Simulation summary

## L21 MnNi$_2$Al
r2SCAN results
total magnetic moment per atom: 1.21 Bohr magnetons per atom

## MgNbCu4 (F-43m)
r2SCAN results
total EPC strength λ: 0.419
electron mean free path at 300 K: 3.743 nm

## manganese rhenium gallium silicide (MnReGa$_2$Si$_2$) (Imma)
PBEsol results
remark: doubtful: the gap is so narrow that the bands may be inverted
hole effective mass m$_h$* harmonically averaged over directions: 1.023 m0

## MoIr (P4/mmm), on the lattice of VIr
PBEsol+DMFT results
theoretical band gap: 0.00 eV
experiment: unstrained MoIr (Pmma): band gap = 0 eV (a metal, no gap)

## CsTlGeCl$_5$Br (Imm2)
PBEsol results
ΔH$_f$: -1.20 eV/atom

## ordered Hf$_{0.5}$Ti$_{0.5}$Au (P4mm)
PBEsol+SOC results
remark: doubtful: it includes the strain energy of another functional's geometry
ΔH$_f$: -0.53 eV/atom

## silver copper niobium telluride (Ag$_2$CuNbTe$_4$) (P$\bar{4}$2m)
r2SCAN results
remark: without LO-TO splitting
highest Γ-point phonon frequency: 247 cm-1

## ZrTiGe$_2$O$_8$ (Immm), at a pressure of 2.5 GPa
PET-OMat-S (machine-learned potential) results
minimum optical phonon frequency ω$_{min}$ at the Γ point (imaginary modes negative): 38.60 cm-1

## NaLiSn2Br6 (R3)
LDA results
theoretical band gap: 2.24 eV

## Rb$_2$Zn$_2$PAs (P$\bar{6}$m2), at the lattice parameters of K$_2$Zn$_2$PAs
M06-SX results
theoretical band gap: 1.48 eV

## aluminum antimonate (Cmcm), at the lattice parameters of AlAsO$_4$
HSE06 results
mean NN distance: 1.837 Å
average distance from the Sb site to its 4 nearest neighbors: 1.867 Å

## magnesium mercury zinc telluride (MgHg$_3$ZnTe$_5$) (R3m), +2.4% strain along [11$\bar{2}$0], no Poisson relaxation
MACE-MPA-0 (machine-learned potential) results
minimum optical phonon frequency ω$_{min}$ at the Γ point (imaginary modes negative): 19.57 cm-1

## Al$_3$PBiSb (P3m1)
HSE06 results
cell volume per atom: 27.0 Å³/atom

## Cu3AsS4 (P-43m), +2.4% biaxial strain in the (001) plane, other dimensions held
PBEsol+D3 results
DOS near E$_F$ (about ±0.2 eV): 0.346 states/eV per atom
strain energy: 11.42 meV/atom
average in-plane stress (σ$_{xx}$ + σ$_{yy}$)/2 (tensile > 0): 4.288 GPa

## intermetallic Ti$_4$Mg$_3$ (P6/mmm), at the lattice parameters of Ti$_4$Al$_3$
HSE06 results
theoretical band gap: 0.00 eV

## intermetallic LaHf$_3$ (P$\bar{6}$m2)
PBEsol results
theoretical band gap: 0.00 eV

## calcium silver sulfide (CaAg$_2$S$_2$) (P$\bar{3}$m1)
PBEsol results
remark: doubtful
ε(0): 15.7

## ZnSiN2 (I-42d), at 1.5 GPa
PBEsol results
minimum optical phonon frequency ω$_{min}$ at the Γ point (imaginary modes negative): 179.4 cm-1
average κ$_L$ at 300 K: 56.74 W m-1 K-1
lattice thermal conductivity κ$_⊥$ (normal to c) at 300 K: 55.80 W m-1 K-1
c-axis κ$_{lat}$ at 300 K: 58.61 W m-1 K-1
Tr(κ$_L$)/3 at 300 K with zero isotopic mass variance: 59.86 W m-1 K-1

## barium indium tantalate (Fm$\bar{3}$m)
PET-MAD-S 1.6 (machine-learned potential) results
minimum optical phonon frequency ω$_{min}$ at the Γ point (imaginary modes negative): 77.26 cm-1

## K3AuC4N4 (R3c)
r2SCAN+D3(BJ)-ATM results
ε(0): 5.9

## Hg$_3$Te$_2$I$_2$ (I2$_1$3)
HSE06 results
theoretical band gap: 2.47 eV
experiment: Hg3Te2I2 (C2/c): band gap = 1.93 eV (direct)

## wurtzite aluminum nitride
optB86b-vdW results
theoretical band gap: 4.31 eV
experiment: band gap = 6.02 eV (298 K, direct)

## intermetallic TiNbRu (I4mm)
r2SCAN+SOC results
DOS near E$_F$ (about ±0.2 eV): 0.375 states/eV per atom
mean Fermi velocity ⟨v$_F$⟩: 5.989 10⁵ m/s

## silver mercury aluminum selenide (AgHg$_2$AlSe$_4$) (I$\bar{4}$2m)
PET-OMAD-S (machine-learned potential) results
elastic stiffness coefficient c$_{44}$: 22.45 GPa
VRH Poisson's ratio: 0.366
longitudinal wave velocity of the polycrystalline aggregate: 3.351 km/s
transverse wave speed c$_T$ in a polycrystalline solid: 1.542 km/s
Debye temperature from elastic wave velocities: 173.8 K

## ScZn$_2$SbO$_6$ (R3), +1.2% [0001] uniaxial strain
r2SCAN results
remark: without LO-TO splitting
highest Γ-point phonon frequency: 715 cm-1

## intermetallic LaCuGa$_3$ (Fmm2)
r2SCAN results
theoretical band gap: 0.00 eV
experiment: LaCuGa3 (I4mm): band gap = 0 eV (a metal, no gap)

## Cs4AuCuAs2 (C2/m), +1.5% uniaxial strain along [100]
PBEsol results
remark: doubtful
ε(0): 14.1

## Na$_2$Ga$_2$Se$_3$Te (C2)
r2SCAN results
minimum optical phonon frequency ω$_{min}$ at the Γ point (imaginary modes negative): 50.06 cm-1

## CuHg$_2$AlTeS$_3$ (P1)
PBEsol results
remark: doubtful: the gap is so narrow that the bands may be inverted
hole effective mass m$_h$* harmonically averaged over directions: 0.360 m0

## TeS2 (R-3m), -2% biaxial strain in the (0001) plane
PET-OMAD-S+D3(BJ) (machine-learned potential) results
remark: doubtful: it relaxed to a cell whose proportions differ from the given one's by over 8%; without LO-TO splitting
highest Γ-point phonon frequency: 317 cm-1

## TaNb5In2 (I4/mmm)
r2SCAN results
remark: without LO-TO splitting
highest Γ-point phonon frequency: 234 cm-1

## Ba2PbSnSe3S (Pm)
optPBE-vdW results
ΔH$_f$: -1.36 eV/atom